Simulation summary

Within DFT-PBEsol, La₆CuCd₂ intermetallic (P-62m) is found to have a mean atomic volume of 29.1 A^3/atom.
Within DFT-r2SCAN, the cesium potassium magnesium chloride CsKMgCl₄ (Pnma) is found to have a mean atomic volume of 38.5 A^3/atom.
Ta2WC3 (P63/mmc) was studied in DFT-r2SCAN, where its mean atomic volume equals 10.8 A^3/atom.
Within DFT-r2SCAN, NaCl-type AsZr is found to have a mean atomic volume of 20.3 A^3/atom. As measured, AsZr (P63/mmc) has a volume of 20.16 Å³/atom (diffraction).
Within DFT-r2SCAN, CrNO₅Ti₂V (P1) is found to have a mean atomic volume of 10.1 A^3/atom.
AlGa₂LiMg₆Te₉ (C222) was studied in r²SCAN+rVV10, where its mean atomic volume equals 31.6 A^3/atom.
the strontium titanium oxide SrTi₃O₇ (P2₁/m) was studied in DFT-HSE06, where its mean atomic volume equals 12.1 A^3/atom.
Within DFT-PBEsol, ordered Hf₀.₅Ti₀.₅Nb (F-43m) is found to have a mean atomic volume of 18.1 A^3/atom.
the calcium zirconium sulfide CaZrS₃ (Pnma) was studied in HSE06+D3, where its mean atomic volume equals 20.6 A^3/atom.
the vanadium sulfide VS₃ (P1) was studied in DFT-r2SCAN, where its mean atomic volume equals 22.2 A^3/atom.
As₂Be₈EuP₄ (Immm) was studied in r²SCAN+rVV10, where its mean atomic volume equals 14.6 A^3/atom.
Within DFT-r2SCAN, the titanium molybdenum silicide TiMoSi₄ (F222) is found to have a mean atomic volume of 13.7 A^3/atom.
Within DFT-r2SCAN, the zinc tantalum oxide ZnTaO₃ (P-1) is found to have a mean atomic volume of 13.7 A^3/atom.
Within DFT-r2SCAN, the iron oxide Fe₅O₈ (Cmc2₁) is found to have a mean atomic volume of 10.5 A^3/atom.
AgAsBa₄GeHg (P4/mmm) was studied in r²SCAN+rVV10, where its mean atomic volume equals 32.6 A^3/atom.
the lithium palladium hydride LiPdH₃ (Pm-3m) was studied in DFT-r2SCAN, where its mean atomic volume equals 8.4 A^3/atom.